[r2SCAN+rVV10] SrPbO3 (C2/m): volume = 16 Å³ per atom [measured: SrPbO3 (Pnma): volume 14.54 Å³/atom (diffraction)]
[r2SCAN+rVV10] 2H-WS2, under 4 GPa pressure: volume = 17 Å³ per atom [measured: WS2 (P63/mmc) at ambient pressure: volume 17.68 Å³/atom (diffraction)]
[WC] Ti6AlSi (P-6m2) (remark: doubtful: it includes the strain energy of another functional's geometry): formation energy per atom = -0.4 eV per atom
[r2SCANh] CaSb2O6 (C2/m): calculated energy gap = 3.5 eV [measured: CaSb2O6 (P-31m): band gap 5.0 eV (powder, optical)]
[vdW-DF-C09] C (R-3m), uniaxial ε_[0001] = +3.6%, ε⊥ = 0: lowest zone-center optical phonon frequency (negative if imaginary) = 32.01 cm^-1
[rigid-ion Morse (force field)] rock salt SrO (Fm-3m), +1.6% (001) biaxial strain: volume = 17 Å³ per atom [measured: unstrained SrO (Fm-3m): volume 14.99 Å³/atom (diffraction)]
[PBEsol] K2InBiI5Br (P1) (remark: doubtful): mean electronic dielectric constant ε∞ = 6.209, isotropically averaged refractive index n(λ → ∞) = 2.492
[PBEsol] Y2PtAg (Amm2): calculated energy gap = 0.0 eV
[PBEsol] AgMn2GaTe4 (I-42m), lattice parameters set to AgMn2InTe4 values: largest local magnetic moment (spin contribution) = 4.175 μ_B
[LDA] Ba5Mg (P4/mmm): mean density of states in a window of roughly ±0.2 eV centred on EF = 1.656 states/eV per atom
[PBEsol] MoP (Pnma) (remark: without LO-TO splitting): highest optical phonon frequency at Γ = 414 cm^-1 [measured: MoP (P-6m2): highest zone-centre phonon 409 cm⁻¹ (single crystal, Raman at room temperature)]
[r²SCAN] BaMgAu2Ga (I-4m2): electrical resistivity at 300 K = 29 μΩ-cm
[HSE06] CdIn2SiO6 (R3) (remark: doubtful: it includes the strain energy of another functional's geometry): formation energy per atom = -1.8 eV per atom
[EAM (force field)] ZrAuAg2 (I-4m2) (remark: doubtful: it relaxed to a cell whose proportions differ from the given one's by over 8%): lowest zone-center optical phonon frequency (negative if imaginary) = 101.8 cm^-1
[HSE06] MgAgInAl (Cm): calculated energy gap = 0.0 eV
[r²SCAN] ordered Sc0.25In0.25Ga0.5N (C2/m), lattice parameters set to ScInAl2N4 values: calculated lowest direct bandgap = 2.522 eV
[r2SCANh] ordered Sn0.5Si0.5O2 (Cmmm), shear strain of +3% between the [001] and [010] directions: calculated energy gap = 3.9 eV
[r²SCAN] LiCu3 (Pm-3m): unit-cell parameter a = 3.586 angstrom, density ρ = 7.117 g/cm^3, ⟨dNN⟩ = 2.535 angstrom, minimum first-shell coordination distance d_min of Cu = 2.535 angstrom, longest Cu–X distance (X = first-shell neighbor) = 2.535 angstrom
[N12] ordered InP0.8Sb0.2 (Cm) (remark: doubtful: the gap is so narrow that the bands may be inverted): mh* (harmonic average over directions) = 0.079 mₑ
[optPBE-vdW] RuIn3 (P42/mnm), -1% biaxial strain in the (110) plane: volume = 23 Å³ per atom
[HSE06] HgPb3S3Se (Pmmm): volume = 26 Å³ per atom
[GW (G₀W₀@r2SCAN)] MgHg3Te4 (P-43m): calculated energy gap = 0.6 eV
[vdW-DF3-opt2] Au3Ge (Pm-3m): lowest zone-center optical phonon frequency (negative if imaginary) = 48.58 cm^-1
[PBEsol] YSc2InN4 (P4mm), +1.5% (001) biaxial strain: volume = 13 Å³ per atom